Computed values

We ran OFR2 on BaBiF6 (barium bismuth fluoride) [R-3m, #166] (8 GPa) and found that its mean atomic volume is 14 Å3/atom. When CsTmS2 (cesium thulium sulfide) [R-3m, #166] is calculated with SevenNet-l3i5 (machine-learned potential), the mean atomic volume is 29 Å3/atom. We ran DFT-PBEsol on Eu2CuH6 (europium copper hydride) [P-3m1, #164] and found that its mean atomic volume is 10 Å3/atom. When Cd4MgZnSe4Te2 [Pmm2] (at 3 GPa) is calculated with MACE-MPA-0 (machine-learned potential), the mean atomic volume is 29 Å3/atom. When Ti2TaC (titanium tantalum carbide) [P63/mmc, #194] is calculated with PET-OMat-S (machine-learned potential), the mean atomic volume is 14 Å3/atom. We ran SevenNet-0 (machine-learned potential) on CaUSi4 (calcium uranium silicide) [I-4m2, #119] and found that its mean atomic volume is 19 Å3/atom. When C20H12N4S4 [C2/c, #15] is calculated with HSE06+D3(BJ) (remark: doubtful: the cell isn't fully relaxed), the mean atomic volume is 11 Å3/atom. As measured, it has a volume of 11.37 Å³/atom (293 K, diffraction). We ran CHGNet 0.3.0 (machine-learned potential) on the Ti-Mo-Ru-Co compound Ti3MoRu3Co [P4mm, #99] (+1% (100) biaxial strain) and found that its mean atomic volume is 14 Å3/atom. When MgHg3S2Se2 [R-3m] is calculated with DFT-PBEsol, the mean atomic volume is 21 Å3/atom. We ran DFT-r2SCAN on Lu3AlO6 (lutetium aluminum oxide) [Cmc21, #36] (+1.2% (100) biaxial strain) and found that its mean atomic volume is 13 Å3/atom. When TaW7 [C2/m] (+1.6% uniaxial strain along [100]) is calculated with DFT-HSE06, the mean atomic volume is 16 Å3/atom. When the V-Pt compound VPt7 [Fm-3m, #225] is calculated with DFT-PBEsol, the mean atomic volume is 15 Å3/atom. When PbMg4S3Se2 [I4mm] is calculated with PET-OMAD-S (machine-learned potential), the mean atomic volume is 21 Å3/atom. We ran DFT-PBEsol on InAl3P4 [I4/mmm] and found that its mean atomic volume is 17 Å3/atom. When the Y-Zn-In compound Y2ZnIn [Amm2, #38] is calculated with BEEF-vdW, the mean atomic volume is 26 Å3/atom. When aluminum orthoniobate [P21212, #18] (-0.5% (100) biaxial strain) is calculated with DFT-PBEsol, the mean atomic volume is 10 Å3/atom. When Ca2SnO4 [Pbam] (+3% biaxial strain in the (100) plane) is calculated with DFT-HSE06, the mean atomic volume is 14 Å3/atom. In experiments on unstrained Ca2SnO4 (Pbam), the volume is 13.02 Å³/atom (diffraction). When CrNi6Sb (chromium nickel antimonide) [P4/mmm, #123] (uniaxial strain ∥ [110]: -1.6%) is calculated with DFT-PBEsol, the mean atomic volume is 11 Å3/atom. When Sc4Sb2PS [P4/mmm] is calculated with DFT-PBEsol, the mean atomic volume is 21 Å3/atom. We ran r²SCAN+rVV10 on Ni2Se3 (nickel selenide) [R-3m, #166] and found that its mean atomic volume is 17 Å3/atom. When the Mg-Pd compound MgPd2 [Pnma, #62] is calculated with DFT-PBEsol, the mean atomic volume is 15 Å3/atom. When Hf2CAs [P63/mmc, #194] (-1% (0001) biaxial strain) is calculated with PBEsol+SOC, the mean atomic volume is 15 Å3/atom. When the Y-Ru-In compound Y3Ru2In [P4/mmm, #123] (uniaxial strain ∥ [100]: -1%) is calculated with PET-MAD-S 1.6 (machine-learned potential), the mean atomic volume is 22 Å3/atom. We ran DFT-r2SCAN on In2SnSe (indium tin selenide) [Amm2, #38] and found that its mean atomic volume is 34 Å3/atom.